DFT results

Al$_2$GaInO$_6$ (space group C2/c)
functional: hybrid DFT (HSE06)
calculated least direct gap: 3.54 eV
calculated band gap with spin-orbit coupling: 3.54 eV

Li$_4$GeSiO$_6$ (space group Pmn2$_1$)
functional: hybrid DFT (HSE06)
calculated least direct gap: 6.44 eV
calculated band gap with spin-orbit coupling: 6.24 eV

Sn$_2$Sr$_3$O$_7$ (space group Cmcm)
functional: hybrid DFT (HSE06)
calculated least direct gap: 4.26 eV
calculated band gap with spin-orbit coupling: 4.14 eV
density: 5.99 g/cm³
energy above competing phases: 2 meV/atom

Mo$_3$La$_2$O$_{12}$ (space group C2/c)
functional: hybrid DFT (HSE06)
calculated least direct gap: 5.10 eV
measured: band gap 3.6 eV (crystalline Mo3La2O12 with isolated MoO4 tetrahedra, powder, diffuse reflectance)

AgLu$_2$LiTe$_4$ (space group P-4)
functional: hybrid DFT (HSE06)
calculated least direct gap: 1.34 eV

MoScMgNaO$_6$ (space group C2)
functional: hybrid DFT (HSE06)
calculated least direct gap: 4.05 eV

InZn$_{12}$Cs$_7$Se$_{16}$ (space group P1)
functional: hybrid DFT (HSE06)
calculated least direct gap: 3.15 eV

BaNaHO (space group F-43m)
functional: hybrid DFT (HSE06)
calculated least direct gap: 3.71 eV
calculated band gap with spin-orbit coupling: 3.59 eV

Th$_2$Ac$_2$O$_7$ (space group Fd-3m)
functional: hybrid DFT (HSE06)
calculated least direct gap: 3.87 eV

BaZn$_3$N$_3$H$_6$ClF$_4$ (space group P1)
functional: DFT (r2SCAN)
calculated least direct gap: 3.99 eV
calculated band gap with spin-orbit coupling: 3.91 eV

Bi$_2$Sr$_9$Te$_6$ (space group Cmc2$_1$)
functional: hybrid DFT (HSE06)
calculated least direct gap: 1.13 eV
calculated band gap with spin-orbit coupling: 0.90 eV

tetragonal WSrO$_4$
functional: hybrid DFT (HSE06)
calculated least direct gap: 6.05 eV
calculated band gap with spin-orbit coupling: 6.01 eV